GaAl2BAs4 [Cm], +2.4% uniaxial strain along [100], other dimensions held
functional: GFN1-xTB (tight binding)
E(ε) − E(0): 4.687 meV/atom
σ (uniaxial, tension positive): 3.071 GPa

ordered Sn0.2Si0.8 [R3m], +1.5% (0001) biaxial strain
functional: PBEsol
relative change in the (0001) interplanar spacing: -0.676 %

ordered CdS0.5Se0.5 [Cm], Cm site ordering, fraction of unlike pairs = 50%
functional: WC
energy measured from that of the Cm ordering with an unlike-pair fraction of 44%: -1.048 meV/atom

Ag4Cu5SbSn2 [Cm], (001) in-plane biaxial strain of -4.5%, no out-of-plane cell relaxation
functional: PBEsol
calculated electronic band gap: 0.00 eV

Al2BiO6Sc [R3]
functional: PBEsol
remark: doubtful: it includes the strain energy of another functional's geometry
E_f: -2.71 eV per atom

WC-type molybdenum phosphide
functional: PBEsol
mass density: 7.471 g cm⁻³
average nearest-neighbor distance: 2.437 Å
unit cell dimension a: 3.206 Å
cell length c: 3.170 Å
average distance from the P site to its 6 nearest neighbors: 2.437 Å
expt.: density 7.2 g/cm³ (X-ray), a = 3.22, c = 3.19 Å

VMoCo2Si2 [Pmn21], +1.5% biaxial strain in the (001) plane
functional: PBEsol
remark: doubtful
E(ε) − E(0): 7.135 meV/atom

C2CoMnO6 [R-3], -1.5% (0001) biaxial strain
functional: PBE
relative change in the (0001) interplanar spacing: 1.545 %

BiLiO6Sn2 [P4/mmm]
functional: PBE
remark: doubtful
cell length c: 8.185 Å

NbO6Pb2Sn [P4/mmm]
functional: MACE-MPA-0 (machine-learned potential)
remark: without LO-TO splitting
highest Γ-point phonon frequency: 587 cm-1

Al2As2BiIn [P3m1]
functional: LDA
E_f: -0.18 eV per atom

alpha-PbO2-type SnO2 [Pbcn]
functional: r2SCAN
atomic volume: 11.9 A^3/atom
expt.: SnO2 (P42/mnm): volume 11.91 Å³/atom (diffraction)

CoFe2MnNi8 [Pmm2], (010) in-plane biaxial strain of +1.6%, no out-of-plane cell relaxation
functional: PBE
net spin moment: 1.31 μ_B/atom

Cu4TiS4 [I-42m], -1.5% biaxial strain in the (001) plane
functional: PBEsol
hole effective mass (harmonic mean over directions): 1.326 m_e
E(ε) − E(0): 3.324 meV/atom
average in-plane normal stress (+ tensile, − compressive): -2.029 GPa

GeHf5N8 [Pm]
functional: PET-OMAD-S+D3(BJ) (machine-learned potential)
B0: 145 GPa

TaAsCl, sheet, +3.2% uniaxial strain along a shortest lattice vector
functional: PBE
remark: doubtful: the cells may differ in a second way, such as a distortion that only some of them made, so their differences needn't come from the stated change
vacuum work function: 5.19 eV

Mg2SnSiN4 [I-4], +2% biaxial strain in the (001) plane
functional: PET-OMAD-S (machine-learned potential)
E(ε) − E(0): 3.403 meV/atom
average in-plane normal stress (+ tensile, − compressive): 2.284 GPa

4H-silicon carbide
functional: MEAM (force field)
lowest q = 0 optical phonon frequency ν_opt (minus sign if imaginary): 163.9 cm-1

Rb2VW3O12 [Cm]
functional: r2SCAN
net spin moment: 0.06 μ_B/atom

face-centered cubic platinum, -0.5% (001) biaxial strain
functional: PBE
atomic volume: 15.6 A^3/atom
expt.: unstrained Pt (Fm-3m): volume 15.08 Å³/atom (diffraction)

KNiPS4 [P42/mnm], +2% (001) biaxial strain
functional: PBEsol
average electron effective mass: 1.20 m_e

Cd6S3Se2Te [P2/m]
functional: PET-OMat-S (machine-learned potential)
remark: without LO-TO splitting
highest Γ-point phonon frequency: 255 cm-1

Ba2TiPbO6 [Amm2], +3% biaxial strain in the (001) plane
functional: r2SCAN
atomic volume: 15.2 A^3/atom

GeO (germanium(II) oxide), atomically thin sheet
functional: PBEsol
IP: 5.60 eV

Al2AuHf3Ti3 [Amm2]
functional: MACE-MPA-0 (machine-learned potential)
atomic volume: 18.7 A^3/atom

AgCuGaInO4 [P3m1]
functional: PBE
E_f: -1.12 eV per atom

hexagonal delafossite copper scandium oxide, -1% (0001) biaxial strain
functional: PBEsol
calculated minimum direct band gap: 2.264 eV
expt.: unstrained CuScO2 (3-layer polytype, R-3m): optical gap 3.88 eV (powder, UV-vis absorption spectra)

Hf2ZrTaO8 [Amm2], -1.5% uniaxial strain along [010]
functional: PBEsol
remark: doubtful: the average over energy may be far from the value at the Fermi level itself, and can even change the other way
mean density of states in a window of roughly ±0.4 eV centred on EF: 0.326 states/eV per atom

In2Ga3AlP6 [Cm]
functional: PBEsol
unit cell dimension a: 14.67 Å
b lattice parameter: 3.934 Å
cell length c: 9.425 Å
mass density: 4.134 g cm⁻³
average nearest-neighbor distance: 2.386 Å
conventional unit cell angle β: 105.8 degrees

ordered CsTa0.5Nb0.5O3 [Pmm2]
functional: PBEsol
calculated electronic band gap: 1.81 eV

In6AlP5As2 [R3m], +3% biaxial strain in the (0001) plane
functional: PBEsol
remark: doubtful: the gap is so narrow that the bands may be inverted
average electron effective mass: 0.03 m_e

GeSi2O6 [C2]
functional: PBEsol
unit cell dimension a: 8.661 Å
b lattice parameter: 4.924 Å
cell length c: 5.506 Å
mass density: 3.180 g cm⁻³
average nearest-neighbor distance: 1.638 Å
conventional unit cell angle β: 90.64 degrees